First-principles data

## BaGdPd2P2 (space group #194)
r2SCAN results
V/N: 21.8 A^3/atom

## KCo2Se3 (space group #63)
r2SCAN results
V/N: 24.9 A^3/atom

## Sr2Cu(SeO3)2Cl2 (space group #14)
r2SCAN results
V/N: 16.3 A^3/atom

## MgZn2Te3 (space group Cc)
r2SCAN+rVV10 results
V/N: 29.8 A^3/atom

## alpha-CoSn3
r2SCAN+rVV10 results
V/N: 20.6 A^3/atom

## NaGdTiO4 (space group #57)
r2SCAN+U results
V/N: 12.7 A^3/atom

## Sr5Ti5O13 (space group P4/m)
r2SCAN results
V/N: 12.9 A^3/atom

## Al5C3N (space group P63/mmc)
r2SCAN results
V/N: 11.1 A^3/atom
experiment: Al5C3N (P63mc): volume 11.22 Å³/atom (diffraction)

## Ba5(BO3)3Cl (space group C2221)
PBE0 results
V/N: 17.2 A^3/atom

## Ba5Bi3O (space group #140)
r2SCAN+rVV10 results
V/N: 38.3 A^3/atom

## K3MgCo2F9 (space group #123)
r2SCAN+U results
V/N: 13.2 A^3/atom

## B2 YRh (space group Pm-3m)
r2SCAN results
V/N: 19.9 A^3/atom
experiment: volume 19.77 Å³/atom (diffraction)

## Bi17W3O34 (space group #1)
r2SCAN+U+rVV10 results
V/N: 15.8 A^3/atom

## Na5GaGe2 (space group Ibam)
r2SCAN results
V/N: 22.0 A^3/atom

## anti-Ruddlesden-Popper Ca4Sb2O
r2SCAN+rVV10 results
V/N: 25.2 A^3/atom
experiment: volume 25.53 Å³/atom (diffraction)

## Ta2Be (space group I4/mcm)
r2SCAN results
V/N: 14.7 A^3/atom

## Cu2Al2Se3S (space group #5)
r2SCANh results
V/N: 20.7 A^3/atom

## cubic perovskite KMgCl3
r2SCAN+rVV10 results
V/N: 24.1 A^3/atom

## ZnAl2Se2S2 (space group #74)
r2SCAN results
V/N: 19.5 A^3/atom

## Mn2Ga3 (space group P4/m)
r2SCAN results
V/N: 14.4 A^3/atom

## PtVO4 (space group I41md)
r2SCAN+U+rVV10 results
V/N: 10.3 A^3/atom

## BaIr2In3 (space group #63)
r2SCAN+rVV10 results
V/N: 23.1 A^3/atom

## Li3Ca2Ni3N3 (space group #10)
r2SCAN results
V/N: 13.4 A^3/atom

## KBaPS4 (space group Pnma)
r2SCAN results
V/N: 28.4 A^3/atom
experiment: volume 28.05 Å³/atom (diffraction)

## Zn2SnS4 (space group #82)
r2SCAN results
V/N: 22.4 A^3/atom

## CuMnTeO6 (space group #7)
r2SCAN+U results
V/N: 10.3 A^3/atom

## β-PbO2
r2SCAN results
V/N: 14.1 A^3/atom
experiment: volume 13.88 Å³/atom (diffraction)

## Ca4OCl6 (space group #186)
HSE06 results
V/N: 22.4 A^3/atom

## K4Na2TeO6 (space group #14)
r2SCAN results
V/N: 15.3 A^3/atom
experiment: volume 15.38 Å³/atom (diffraction)

## Ba2SrY2Cu2PtO10 (space group #12)
r2SCAN results
V/N: 14.0 A^3/atom

## BaCu4S3 (space group #62)
r2SCAN results
V/N: 18.3 A^3/atom
experiment: volume 18.03 Å³/atom (diffraction)

## Co2VSi (space group #225)
r2SCAN results
V/N: 11.2 A^3/atom